Calculated properties

Mo₄Ag [No. 69]
functional: LDA
remark: doubtful: it includes the strain energy of another functional's geometry
formation energy from the elements: 0.21 eV atom⁻¹

InTe [No. 194]
functional: HSE06@PBE
computed smallest direct gap: 0.827 eV
observed: InTe (P63/mmc): band gap = 1.8 eV (film, 2 layers, scanning tunnelling spectroscopy)

Al2SeS [P-6m2], neutral Se vacancy, 32-atom cell
functional: PBE+D3(BJ)
mean radial shift ⟨Δr⟩ of the defect's first neighbours (negative if inward): -0.274 Å
largest host-atom relaxation distance: 0.288 Å

Ta2O5 [Cmmm], (110) surface, 11.0 Å film
functional: PBE0@PBE
computed smallest direct gap: 5.535 eV
observed: bulk Ta2O5 (Amm2): band gap = 4.0 eV (powder, diffuse reflectance)

LiPdGa2 [Fm-3m], Co substituting for Pd, 1 in 8
functional: SevenNet-l3i5 (machine-learned potential)
energy of substitution: 0.91 eV

KRbCu₂Cl₃Br₃ [No. 8]
functional: PBE
remark: doubtful: it includes the strain energy of another functional's geometry
formation energy from the elements: -1.01 eV atom⁻¹

Hf4CN [Cmmm], (100) surface, 15.2 Å film
functional: PBE
DOS near EF (about ±0.2 eV): 0.603 states/eV per atom

HfGeO₄ [No. 65]
functional: MACE-MPA-0+D3(BJ) (machine-learned potential)
remark: without LO-TO splitting
maximum zone-center phonon frequency (no LO-TO splitting): 781 1/cm

MoSSe, Cl at the Se position in a sheet, 12.5% Cl
functional: PBEsol
remark: doubtful
WF: 3.99 eV

Zr₃HfO₈ [No. 115], neutral O vacancy (site 1 of 4), 48-atom cell, from the pure elements
functional: MACE-MPA-0 (machine-learned potential)
ΔEf: 4.74 eV

tetragonal CrB [I41/amd], (110) surface, 4.1 Å film
functional: PBEsol
DOS near EF (about ±0.4 eV): 0.697 states/eV per atom

Sb₄Se₃Te₃ [No. 6], Ge at the Sb position (site 5 of 8), 1 in 16
functional: PBE+D3(BJ)
lattice parameter a: 11.48 Å
cell parameter along the b axis: 4.081 Å
c: 12.37 Å
mean distance between the dopant and its 6 nearest neighbours: 2.921 Å
relative change in mean atomic volume: -1.032 %

Ti2CrN3 [Immm], (001) surface, 13.2 Å film
functional: r2SCAN
DOS near EF (about ±0.2 eV): 0.326 states/eV per atom
spin polarization around the Fermi energy: -9.44 %
maximum atom-resolved spin moment: 2.549 μB

CdZnO₂, film with its surfaces parallel to the (11-20) planes, about 8 Å thick (on the ordered crystal's own axes), with Mg for the outermost Cd
functional: LDA
E_vac − E_VBM: 5.79 eV

InP, film with its surfaces parallel to the (110) planes, about 12 Å thick, with Sb for the outermost P
functional: HSE06@PBE
E_vac − E_VBM: 4.52 eV

3R-MoTe₂
functional: rev-vdW-DF2
V/N: 25.7 Å^3/atom
observed: MoTe2 (P63/mmc): volume = 24.96 Å³/atom (diffraction)